## tetragonal BeCdTe4Zn2 in No. 111
DFT-PBEsol results
energy of formation: -0.36 eV/atom

## monoclinic AsAu2BaCaP in No. 12
PET-OMAD-S (machine-learned potential) results
shear modulus (Hill average): 36.97 GPa
Young's modulus (Hill average): 93.45 GPa
highest zone-centre vibration of the computed cell: 277.8 cm⁻¹
energy of mixing from BaCaAu2As2 and BaCaAu2P2 in the P-3m1 structure: 0.769 meV/atom
Poisson's ratio (Hill average): 0.264
longitudinal speed of sound in a polycrystal: 3.782 km/s

## hexagonal AlC2PV4 in No. 187
DFT (r2SCAN) results
lattice constant a: 2.975 Å
lattice constant c: 11.96 Å
density: 5.177 g/cm³
mean distance to the nearest neighbour: 2.162 Å

## monoclinic titanium(IV) sulfide (TiS2) in No. 12, in the ZrS2 lattice
evGW0@r²SCAN results
calculated smallest direct gap: 1.455 eV

## Pb2CdSnTe4 in R3m, -1% uniaxial strain along [0001]
hybrid DFT (HSE06) results
calculated band gap: 0.56 eV

## tetragonal BaBrKSe in No. 123
PET-OMAD-S (machine-learned potential) results
shear modulus (Hill average): 14.76 GPa
Young's modulus (Hill average): 36.94 GPa
elastic constant C11: 50.06 GPa
elastic constant C12: 26.89 GPa
elastic constant C13: 4.78 GPa
elastic constant C33: 52.43 GPa

## monoclinic GaInMgSe2Te2 in No. 5
hybrid DFT (HSE06) results
calculated band gap: 1.95 eV

## trigonal CsF6KTi in No. 149
DFT (r2SCAN) results
energy of formation: -3.50 eV/atom

## tetragonal Cu2InPd2Sn in No. 107, +0.8% (110) biaxial strain
DFT (r2SCAN) results
volume: 16.8 Å³/atom

## orthorhombic Mg2O7SrTi2 in No. 44, pressurized to 8 GPa
DFT (r2SCAN) results
volume: 10.5 Å³/atom

## orthorhombic GaMn in No. 63
PBEsol+DMFT results
largest lasting moment of a d shell in the paramagnet: 3.142 μB
largest instantaneous moment of a d shell: 3.385 μB

## trigonal Bi2CeLi3 in No. 164, -0.75% (10-10) biaxial strain
WC results
largest spin moment on one atom: 0.942 μB

## Cd2Zn2Se3Te in R3m
DFT-PBEsol results
hole mass (harmonic mean over directions): 0.167 m_e
shear modulus (Hill average): 19.56 GPa
Young's modulus (Hill average): 52.33 GPa
elastic constant C11: 83.72 GPa
elastic constant C12: 39.35 GPa

## cubic CaSiSr in No. 216
hybrid DFT (HSE06) results
volume: 33.9 Å³/atom
lab value: CaSiSr (Pnma): volume 30.63 Å³/atom (diffraction)

## NiCuIn4 in P4/mmm, on the lattice of NiAgIn4
DFT (r2SCAN) results
density of states within about 0.2 eV of the Fermi level: 0.386 states/eV per atom

## orthorhombic Hg4S2SeTe in No. 38
Stillinger-Weber (force field) results
lowest optical phonon at the zone centre (negative if imaginary): 44.07 cm⁻¹

## tetragonal CsIn2NbTe4 in No. 121
DFT (LDA) results
hole mass (harmonic mean over directions): 0.435 m_e

## hexagonal B2Ir3Sr in No. 191
OFR2 results
energy of formation: -0.53 eV/atom

## tetragonal Cs2SnSrTe4 in No. 121, in the Rb2SrSnTe4 lattice
PET-MAD-S 1.6 (machine-learned potential) results
remark: without LO-TO splitting
top optical phonon: 180 cm-1

## tetragonal Cd4Co in No. 87
HSEsol results
volume: 18.0 Å³/atom

## monoclinic In3V2 in No. 12
SevenNet-l3i5 (machine-learned potential) results
remark: doubtful: it relaxed to a cell whose proportions differ from the given one's by over 8%
shear modulus (Hill average): 19.81 GPa
Young's modulus (Hill average): 54.77 GPa
Poisson's ratio (Hill average): 0.382
longitudinal speed of sound in a polycrystal: 3.691 km/s
transverse speed of sound in a polycrystal: 1.611 km/s
elastic Debye temperature: 201.5 K

## tetragonal MgO5Zn4 in No. 82
DFT (LDA) results
bulk modulus: 159 GPa

## rhombohedral AlGa3InN5 in No. 160, (0001) plane strained biaxially by +1.6%, remaining dimensions unchanged
hybrid DFT (HSE06) results
lowest optical phonon at the zone centre (negative if imaginary): 72.87 cm⁻¹

## kesterite Ag2SnTe4Zn, +0.75% (001) biaxial strain
DFT-PBEsol results
remark: without LO-TO splitting
top optical phonon: 176 cm-1